[mTASK] Li2MoO3(TeO3) (space group P21/c), on the r2SCAN structure: calculated E_g^dir = 4.03 eV
[rVV10] SeCl4 (space group C2/c): calculated E_g^dir = 2.64 eV
[r²SCAN0] Li2EuGeS4 (space group #121), using the r²SCAN-relaxed structure: calculated E_g^dir = 3.22 eV
[r2SCAN meta-GGA] Bi4Si3O12 (space group I-43d): calculated E_g^dir = 4.61 eV [experimental value: optical gap = 4.35 eV (single crystal, transmission cut-off wavelength)]
[LAK] δ-Er2S3 (space group P21/m), on the r2SCAN structure (remark: 4f levels left out): calculated E_g^dir = 2.09 eV [experimental value: band gap = 2.58 eV (monoclinic, single crystal)]
[HSE06 with spin-orbit coupling] Sr-åkermanite (Sr2MgSi2O7) (space group #113), using the r²SCAN-relaxed structure: calculated E_g^dir = 6.62 eV
[G₀W₀@r²SCAN] cesium yttrium cadmium selenide (CsYCdSe3) (space group #63), r2SCAN+rVV10 optimized structure: calculated E_g^dir = 3.78 eV [experimental value: optical gap = 2.54 eV (for light along the 11.1 Å axis, at an unstated temperature, by optical absorption, on a single crystal)]
[B3LYP] bowieite (Rh2S3), using the r²SCAN-relaxed structure: calculated E_g^dir = 1.52 eV [experimental value: band gap = 0.8 eV (orthorhombic, thermal gap)]
[HSEsol] Sr(OH)2 (space group Pnma): calculated E_g^dir = 6.10 eV
[BEEF-vdW] antifluorite K2Te: calculated E_g^dir = 2.11 eV
[DD-RSH-CAM with spin-orbit coupling] rock-salt YN, using the r²SCAN-relaxed structure: calculated E_g^dir = 1.49 eV [experimental value: smallest direct gap = 1.45 eV (powder, optical absorption edge)]
[MS2] WOF4 (space group #2): calculated E_g^dir = 4.81 eV